{"compound": "VWO5", "space_group": "Pmc2_1, No. 26", "method": "DFT (PBE)", "density of states within about 0.4 eV of the Fermi level [states/eV per atom]": 0.331}
{"compound": "EuSr3Ti4O12", "space_group": "P4/mmm", "method": "PBE+U", "energy of formation [eV per atom]": -3.55}
{"compound": "K6ZnTe4", "space_group": "P63mc", "system": "+2% biaxial strain in the (0001) plane", "method": "GLLB-SC", "mean electron mass [electron masses]": 0.39}
{"compound": "InScZnO4", "space_group": "R3m, No. 160", "system": "under biaxial strain of +1.6% in the (11-20) plane, other dimensions fixed", "method": "DFT (PBE)", "mean electron mass [electron masses]": 0.26}
{"compound": "CuSn3O4", "space_group": "P4/mmm, No. 123", "method": "DFT (PBE)", "volume [Å³ per atom]": 17.5}
{"compound": "SnGe2SiO8", "space_group": "C2, No. 5", "method": "mBJ", "hole mass (harmonic mean over directions) [m_e]": 4.481}
{"compound": "AlB3N2As2", "space_group": "Cm, No. 8", "method": "GFN1-xTB (tight binding)", "volume [Å³ per atom]": 10.8}
{"compound": "bismuth(III) telluride", "space_group": "R-3m, No. 166", "method": "PET-MAD-S 1.6+D3(BJ) (machine-learned potential)", "elastic constant C44 [GPa]": 18.88, "Poisson's ratio (Hill average)": 0.265, "lab value": "C44 = 27.38 GPa (single crystal, 300 K)"}
{"compound": "AuCrSe2", "space_group": "P-3m1", "method": "MACE-MPA-0 (machine-learned potential)", "remark": "without LO-TO splitting", "top optical phonon [cm⁻¹]": 181}
{"compound": "double perovskite strontium aluminum tantalate", "space_group": "Fm-3m, No. 225", "method": "DFT-LDA", "volume [Å³ per atom]": 11.4}
{"compound": "LiCr3O8", "space_group": "Pnnm, No. 58", "system": "+1% [001] uniaxial strain", "method": "r2SCAN0", "remark": "not the ground state", "net moment [μB per atom]": 0.25}
{"compound": "Co3Cu2", "space_group": "Immm, No. 71", "system": "+1.6% [100] uniaxial strain", "method": "DFT-LDA", "net moment [μB per atom]": 0.87}
{"compound": "Na4Mn4PAs3", "space_group": "Pmm2", "system": "spins ferromagnetic", "method": "r2SCAN meta-GGA", "net moment [μB per atom]": 0.80}
{"compound": "Nb4C2PS", "space_group": "P-6m2, No. 187", "system": "+1.2% biaxial strain parallel to (0001)", "method": "PW91", "density of states within about 0.2 eV of the Fermi level [states/eV per atom]": 0.409}
{"compound": "Li2NbOsS6", "space_group": "R-3", "method": "DFT (PBE)", "density of states within about 0.2 eV of the Fermi level [states/eV per atom]": 0.710}
{"compound": "RuNi3Ge3Si", "space_group": "Pm, No. 6", "method": "r2SCAN+rVV10", "remark": "doubtful: it includes the strain energy of another functional's geometry", "energy of formation [eV per atom]": -0.35}